| compound | space group | case | theory | remark | calculated band gap [eV] | expt. |
|---|---|---|---|---|---|---|
| Pt2Mo-type Ni₂V | - | +1.6% biaxial strain in the (010) plane | HSE06 | - | 0.00 | - |
| Y2S3 | R-3c | - | r2SCAN+D3(BJ)-ATM | - | 2.85 | Y2S3 (monoclinic, P21/m): band gap 2.58 eV |
| nickel germanide | I4₁/amd, tetragonal | - | HISS | - | 0.00 | - |
| Sr3PBr3 | Pm-3m | on the lattice of Ca3PBr3 | HSE06 | - | 1.88 | - |
| AgCuAl2S4 | I-42m | - | r2SCAN | - | 1.82 | - |
| lithium tetraiodoaluminate | I4̄, tetragonal | -1.5% biaxial strain in the (100) plane, other dimensions held | HSE06 | - | 4.78 | - |
| MoAl | Pm-3m | - | PBEsol+DMFT | - | 0.00 | - |
| ordered Sc₀.₅In₀.₂₅Ga₀.₂₅N | Pm, monoclinic | on the lattice of Sc2InAlN4 | HSE06 | - | 2.80 | - |
| ordered Sn₀.₂₅Ge₀.₅Si₀.₂₅S₂ | P4̄, tetragonal | on the lattice of SnGe2SiSe8 | sX-LDA | - | 2.90 | - |
| LaCaSi₂ | Pmc2₁, orthorhombic | - | HSE06 | - | 0.00 | - |
| Ni₂TiGe | P6₃/mmc, hexagonal | - | PBEsol | - | 0.00 | - |
| ZnSrBa₂ | P4/mmm, tetragonal | - | HSE06 | - | 0.00 | - |
| WZrC | P6̄2m, hexagonal | - | HSE06 | - | 0.00 | - |
| Rb5AuI4 | I4/mmm | +0.5% biaxial strain in the (001) plane | mBJ | - | 3.51 | - |
| MgCd2AsClI2 | Pm | - | DD-r2SCANH | - | 2.57 | - |
| SrSbBiO6 | P312 | -3% uniaxial strain along [11-20] | r2SCAN | - | 2.41 | - |
| Mg₃BaSe₄ | Pm3̄m, cubic | - | HSE06 | - | 1.48 | - |
| Na2InSbIBr5 | P1 | - | DSH | - | 2.93 | - |
| PtIr₂ | Immm, orthorhombic | on the lattice of Ir2Ni | HISS+SOC | - | 0.00 | - |
| In₅Mg₃Ir₄ | P4̄3m, cubic | - | OFR2 | - | 0.00 | - |
| In₂BaO₄ | I4₁/amd, tetragonal | on the lattice of BaAu2O4 | HSE06 | - | 3.16 | unstrained In2BaO4 (monoclinic, P21/c): band gap 2.8 eV (powder, diffuse reflectance) |
| Ba₄GeP | P4/mmm, tetragonal | - | PBEsol+D3(BJ) | - | 0.00 | - |
| TaWCo4 | Cmmm | on the lattice of TaWMo4 | HSE12s | - | 0.00 | - |
| Sr3PbO4 | Amm2 | - | vdW-DF2 | - | 1.96 | - |
| MgZr₂ScN | P4/mmm, tetragonal | +2.4% biaxial strain in the (001) plane | HSE06 | - | 0.00 | - |
| AuKSe | Cmcm, orthorhombic | - | GW (G0W0@PBE) | - | 2.97 | - |
| ReSTe | F4̄3m, cubic | - | LAK | - | 0.25 | - |
| Mg2NiZn3 | R-3m | - | HSE06 | - | 0.00 | - |
| Sn₂CdTe₂Se | C2, monoclinic | on the lattice of PbSn2Te2Se | HSE06 | doubtful | 0.33 | - |
| Bi₃In₄SbS₄ | P1, triclinic | - | HSE06+D3(BJ) | doubtful: it relaxed to a cell whose proportions differ from the given one's by over 8% | 1.00 | - |
| ordered Cd₀.₂₅Zn₀.₇₅Se | R3m, rhombohedral | at 3 GPa | PBEsol | - | 0.92 | Cd0.25Zn0.75Se (alloy, F-43m): band gap 2.46 eV (film, 15 K, photoluminescence) |
| RuVO₄ | Cmmm, orthorhombic | - | r2SCAN | doubtful: a missing or small moment may come from starting with too little spin, or none | 0.00 | - |